{"formula": "KNaZnO2", "sg": "C2/c", "case": "(010) surface, 9.6 Å film", "xc": "HSE", "calculated smallest direct gap [eV]": 2.450}
{"formula": "In3Ga2AsSb4", "sg": "#8", "xc": "HSE", "calculated smallest direct gap [eV]": 0.307, "directional harmonic mean hole mass ⟨1/mh*⟩⁻¹ [m₀]": 0.053}
{"formula": "MgLu2TiO6(010) slab", "sg": "#14", "case": "8.3 Å film", "xc": "r²SCAN", "calculated smallest direct gap [eV]": 3.469}
{"formula": "AgPbSeF", "sg": "P4/nmm", "case": "(100) surface, 4.1 Å film", "xc": "r²SCAN", "calculated smallest direct gap [eV]": 1.875}
{"formula": "Ag2CdSiTe4", "sg": "I-42m", "xc": "HSE", "calculated smallest direct gap [eV]": 1.136}
{"formula": "BaSrW2O8(100) slab", "sg": "#119", "case": "3.9 Å film", "xc": "HISS+SOC", "calculated smallest direct gap [eV]": 6.983}
{"formula": "wolframite-type MgMoO4(010) slab", "case": "5.7 Å film", "xc": "HSE", "calculated smallest direct gap [eV]": 4.770, "observed": "bulk MgMoO4 (C2/m): band gap 4.97 eV (single crystal, optical absorption edge)"}
{"formula": "Sr3As2(010) slab", "sg": "#71", "case": "11.9 Å film", "xc": "HSE", "calculated smallest direct gap [eV]": 0.786}
{"formula": "Li2ZnGeO4", "sg": "Pmn21", "case": "(010) surface, 11.0 Å film", "xc": "r²SCAN+rVV10", "calculated smallest direct gap [eV]": 3.956}
{"formula": "InAl4AsSb4", "sg": "#160", "xc": "HSE", "calculated smallest direct gap [eV]": 0.539}
{"formula": "BeCdHgS3(11-20) slab", "sg": "#156", "case": "7.8 Å film", "xc": "r²SCAN", "calculated smallest direct gap [eV]": 1.964}
{"formula": "HfPo(10-10) slab", "sg": "#194", "case": "6.4 Å film", "xc": "HSE", "calculated smallest direct gap [eV]": 0.688}
{"formula": "Ge2ZrF8", "sg": "#12", "case": "sheet, 3 layers", "xc": "HSE", "calculated smallest direct gap [eV]": 5.811}
{"formula": "Sc2S3(001) slab", "sg": "#70", "case": "21.8 Å film", "xc": "GGA-PBEsol", "calculated smallest direct gap [eV]": 1.053, "observed": "bulk Sc2S3 (Fddd): band gap 2.8 eV"}
{"formula": "HgZn4Se2Te3(11-20) slab", "sg": "#160", "case": "4.2 Å film", "xc": "HSE", "calculated smallest direct gap [eV]": 2.874}
{"formula": "K2NaNbSe4", "case": "(100) film, about 12 Å thick (on the ordered crystal's own axes), with Te for the outermost Se", "xc": "LDA", "calculated smallest direct gap [eV]": 1.297}